KF in Fm-3m | DFT-PBE | calculated energy gap: 6.04 eV; vs lab value: band gap 10.9 eV
fcc Cu, neutral hydrogen at an interstitial site (H_i), 27-atom simulation cell, with respect to the elemental phases | DFT-PBEsol (remark: doubtful: it includes the strain energy of another functional's geometry) | formation energy E_f: 0.02 eV
Ga2TeSe in R3m, ultrathin sheet, 3 layers thick | revPBE+D3(BJ) (remark: doubtful) | E_vac − E_CBM: 3.69 eV
Al5PSb2As2 in Cm | DFT-PBEsol | electron effective mass: 0.34 m₀
CaF2-type CoSi2 | DFT-PBEsol | heat of formation: -0.58 eV/atom; vs lab value: formation enthalpy -24.6 kcal/mol, or -0.356 eV/atom (298 K)
Nb6SnPb in Pm-3 | DFT-PBEsol | K_0: 173 GPa
Cu3Se2 in P-421m, (100) surface, 9.4 Å film | DFT-r2SCAN (remark: doubtful: it includes the strain energy of another functional's geometry) | surface energy σ: 1.09 J/m^2
Sn2SSe3 in Cm, ultrathin sheet, 3 layers thick | PBEsol+D3 | hole effective mass (harmonic mean over directions): 0.360 m₀